Computed values

## orthorhombic AlB3P4 in Imm2, no. 44
PBE+D3(BJ) results
ρ: 2.271 g/cm^3
nearest-neighbor distance averaged over all atoms: 1.914 angstrom
lattice parameter a: 3.346 angstrom
b lattice parameter: 13.39 angstrom
lattice parameter c: 5.983 angstrom
d_avg (P site to first-shell neighbours): 1.916 angstrom

## hcp Fe in P63/mmc, no. 194
DFT (PBE) results
remark: doubtful
ρ: 9.124 g/cm^3
nearest-neighbor distance averaged over all atoms: 2.405 angstrom
lattice parameter a: 2.458 angstrom
lattice parameter c: 3.884 angstrom
average of the 12 shortest interatomic distances from the Fe site: 2.432 angstrom
expt.: Fe (cubic): density 7.87 g/cm³

## cubic Se in Pm-3m, no. 221
DFT (PBEsol) results
ρ: 6.081 g/cm^3
nearest-neighbor distance averaged over all atoms: 2.783 angstrom
lattice parameter a: 2.783 angstrom
average of the 6 shortest interatomic distances from the Se site: 2.783 angstrom
expt.: Se (α, blue, hexagonal, P3121): density 4.79 g/cm³ (293 K)

## tetragonal LaSi2NbO8 in I-4m2, no. 119
DFT (PBE) results
ρ: 4.748 g/cm^3
nearest-neighbor distance averaged over all atoms: 1.756 angstrom
lattice parameter a: 6.946 angstrom
lattice parameter c: 6.031 angstrom
average of the 8 shortest interatomic distances from the La site: 2.407 angstrom

## L21 AlFe2Cr
DFT (PBEsol) results
ρ: 7.227 g/cm^3
nearest-neighbor distance averaged over all atoms: 2.423 angstrom
lattice parameter a: 5.596 angstrom
average of the 8 shortest interatomic distances from the Cr site: 2.423 angstrom
expt.: a = 5.784 Å (powder, synchrotron XRD)

## tetragonal perovskite SnSrO3
DFT (PBE) results
ρ: 6.163 g/cm^3
nearest-neighbor distance averaged over all atoms: 2.186 angstrom
lattice parameter a: 5.734 angstrom
lattice parameter c: 8.336 angstrom
average of the 6 shortest interatomic distances from the Sn site: 2.081 angstrom
expt.: SnSrO3 (orthorhombic, Pnma): density 6.56 g/cm³ (powder, X-ray density)

## hexagonal Fe3N in P6322, no. 182
DFT (PBE) results
remark: doubtful
ρ: 7.374 g/cm^3
expt.: density 7.36 g/cm³

## rock-salt LaTe, (110)-plane biaxial strain: +1.5%
DFT (r2SCAN) results
ρ: 6.370 g/cm^3
nearest-neighbor distance averaged over all atoms: 3.248 angstrom
shortest center-to-vertex distance in the Te coordination polyhedron: 3.248 angstrom
longest Te bond length in the first coordination shell: 3.294 angstrom
ε⊥ (normal to the (110) plane): -1.380 %
expt.: unstrained LaTe (cubic, Fm-3m): density 6.68 g/cm³ (theoretical density)

## zinc-blende CdS
DFT (r2SCAN) results
ρ: 4.712 g/cm^3
nearest-neighbor distance averaged over all atoms: 2.548 angstrom
lattice parameter a: 5.884 angstrom
average of the 4 shortest interatomic distances from the S site: 2.548 angstrom
expt.: density 4.82 g/cm³ (cubic), a = 5.83 Å (cF8)

## RbYCr2O6 in P4/mmm
DFT (PBE) results
ρ: 5.516 g/cm^3
nearest-neighbor distance averaged over all atoms: 2.055 angstrom
lattice parameter a: 3.896 angstrom
lattice parameter c: 7.424 angstrom
average of the 6 shortest interatomic distances from the Cr site: 1.929 angstrom

## CaCuS2 in P4/mmm
DFT (PBE) results
ρ: 3.462 g/cm^3
nearest-neighbor distance averaged over all atoms: 2.476 angstrom
lattice parameter a: 4.614 angstrom
lattice parameter c: 3.779 angstrom
average of the 2 shortest interatomic distances from the S site: 2.307 angstrom

## cubic SnCs2Br6
DFT (PBEsol) results
ρ: 4.547 g/cm^3
nearest-neighbor distance averaged over all atoms: 2.890 angstrom
lattice parameter a: 10.81 angstrom
d_avg (Br site to first-shell neighbours): 2.624 angstrom
expt.: a = 10.77 Å (powder, diffraction)

## monoclinic Ge2SnN4 in Cc, no. 9
DFT (PBEsol) results
ρ: 6.102 g/cm^3
nearest-neighbor distance averaged over all atoms: 1.869 angstrom
lattice parameter a: 6.920 angstrom
b lattice parameter: 10.06 angstrom
lattice parameter c: 6.054 angstrom
interaxial angle β in the conventional cell: 124.3 deg

## PtSSe in P3m1
PBE+D3(BJ) results
ρ: 8.597 g/cm^3
nearest-neighbor distance averaged over all atoms: 2.457 angstrom
lattice parameter a: 3.640 angstrom
lattice parameter c: 10.30 angstrom
average of the 6 shortest interatomic distances from the Pt site: 2.457 angstrom

## hexagonal AlTa in P-6m2, no. 187
DFT (PBE) results
ρ: 9.983 g/cm^3
nearest-neighbor distance averaged over all atoms: 2.871 angstrom
lattice parameter a: 2.935 angstrom
lattice parameter c: 4.636 angstrom
minimum distance from Al to any other atom: 2.871 angstrom

## cubic FeNi in Fd-3m, no. 227
DFT (PBEsol) results
ρ: 8.790 g/cm^3
nearest-neighbor distance averaged over all atoms: 2.483 angstrom
lattice parameter a: 7.022 angstrom
expt.: FeNi (tetrataenite, P4/mmm): density 8.28 g/cm³